formula; symmetry; functional; E_f [eV/atom]; expt.
cubic pyrochlore Ca2Nb2O7; -; r²SCAN+rVV10; -3.22; Ca2Nb2O7 (P21): formation enthalpy = -3346 kJ/mol (298.15 K)
A15 Nb3Pt; -; r2SCAN; -0.46; -
As2 Mn1 Sr2; Ibam, orthorhombic; r2SCAN; -1.19; -
CuSbTe2; Pnma; r²SCAN+rVV10; -0.08; -
F6 O1 Sn4; P212121, orthorhombic; HSE06; -2.11; -
Si2 Sr1; Pnma, orthorhombic; r²SCAN+rVV10; -0.40; Si2 Sr1 (I41/amd): formation enthalpy = -120.9 kJ/mol (298 K, Knudsen effusion mass spectrometry and weight loss)
Be1 Cu2 Si1 Te4; I-4, tetragonal; HSE06; -0.29; -
wurtzite AlAs; P63mc, hexagonal; r²SCAN+rVV10; -0.60; AlAs (F-43m): formation enthalpy = -28 kcal/mol
In1 K1 Te2; I4/mcm, tetragonal; r²SCAN+rVV10; -0.88; -
Au4 Ca2 Zn3; Cmcm, orthorhombic; r2SCAN; -0.54; -
InGaTe3; Cc; r²SCAN+rVV10; -0.40; -
alpha-Rh2As; -; r2SCAN; -0.53; -
Er1 Mn2 O5; Pbam, orthorhombic; r²SCAN+U; -2.70; -
La7 O48 Sb8 Sc1 Ti8; P312, trigonal; r2SCAN; -2.82; -
Ca1 O6 Sn1 Te1; P312, trigonal; HSE06; -1.79; -
Ga2 Mg3 Se6; R3, rhombohedral; r²SCAN+rVV10; -1.07; -
Li1 Mo1 O3; Cc, monoclinic; r²SCAN+U; -2.09; -
Cl3 K1 Mg1; Pnma, orthorhombic; r²SCAN+rVV10; -2.28; -
CsAg3Se2; C2/m; r2SCAN; -0.54; -
MoSCl; F-43m; r²SCAN+rVV10; -1.14; -
Sb1 Sc3 Te2; R-3m, rhombohedral; r²SCAN+rVV10; -1.31; -
Ca2 Mn1 Nb1 O6; P-1, triclinic; r²SCAN+U; -3.02; -
Nb2 S1; P4/nmm, tetragonal; r²SCAN+rVV10; -0.79; -
Ag1 K3 Se8 Sn3; P4/nbm, tetragonal; r2SCAN; -0.80; -
C3 Ti2 V1; Pnma, orthorhombic; r2SCAN; -0.83; -
Mn4Co5Zn; P4/mmm; r2SCAN; -0.07; -
NiGeO3; R-3; r²SCAN+U; -1.66; -
Cd3 Se1 Te2; I-4m2, tetragonal; r²SCAN+rVV10; -0.57; -
Ta4In; R-3m; r2SCAN; 0.11; -
C3 N1 Ti4; R-3m, rhombohedral; r2SCAN; -1.25; -
α-MoB2; -; r2SCAN; -0.27; formation enthalpy = -96.2 kJ/mol (hexagonal, 298 K)
Ag(C4H6N2S)(NO3); P-1, triclinic; r²SCAN+rVV10; -0.13; -